Calculated properties

monoclinic Cd3ZnS3Te in No. 6, +1% biaxial strain in the (010) plane, other dimensions held; hybrid DFT (HSE06); computed band gap: 1.6 eV
trigonal HfW3S6Te2 in No. 156; DFT (LDA) (remark: doubtful: it includes the strain energy of another functional's geometry); formation energy: -0.8 eV per atom
rhombohedral TiNb3C3 (titanium niobium carbide) in No. 160; MS0; formation energy: -0.6 eV per atom
α-CF4 in C2/c, at 1 GPa; PET-OMAD-S+D3(BJ) (machine-learned potential); lowest optical phonon at the zone centre (negative if imaginary): 37.97 cm⁻¹
orthorhombic intermetallic Pd2AuZn in No. 65; hybrid DFT (HSE06); computed band gap: 0.0 eV
orthorhombic Mo2CuB2 (molybdenum copper boride) in No. 71; DFT (LDA) (remark: doubtful: it includes the strain energy of another functional's geometry); formation energy: -0.3 eV per atom
tetragonal intermetallic LaCoGa3 in No. 107; hybrid DFT (HSE06) (remark: doubtful: it includes the strain energy of another functional's geometry); formation energy: -0.4 eV per atom
Ba2In3Sn in Cm; DFT-PBEsol; bulk modulus: 37 GPa
rhombohedral Mg2PH in No. 166; WC; computed smallest direct gap: 2.664 eV
trigonal Pb2MgS3 (lead magnesium sulfide) in No. 164; PET-OMat-S (machine-learned potential); volume: 24 Å³ per atom
tetragonal ordered Hf0.5Zr0.5Ag5 in No. 139; PET-OMAD-S (machine-learned potential); transverse speed of sound in a polycrystal: 1.853 km/s; elastic Debye temperature: 239.4 K
β-As2Te3 in R-3m, +1.6% biaxial strain in the (0001) plane; rVV10; volume: 30 Å³ per atom; vs experiment: unstrained As2Te3 (C2/m): volume = 28.47 Å³/atom (diffraction)
Fe2PtPd in P4/mmm; HISS (remark: doubtful: it relaxed to a cell whose proportions differ from the given one's by over 8%); computed band gap: 0.0 eV
monoclinic intermetallic PtAgCu2 in No. 10; DFT-PBEsol; volume: 14 Å³ per atom
orthorhombic Ta2WGe6 (tantalum tungsten germanide) in No. 21; DFT-PBEsol; lowest optical phonon at the zone centre (negative if imaginary): 91.35 cm⁻¹; electron-phonon coupling constant λ: 0.330; electrons' mean free path at 300 K: 7.304 nm
tetragonal intermetallic Hf3Ru2Ni in No. 123; r2SCAN+rVV10 (remark: doubtful: it includes the strain energy of another functional's geometry); formation energy: -0.7 eV per atom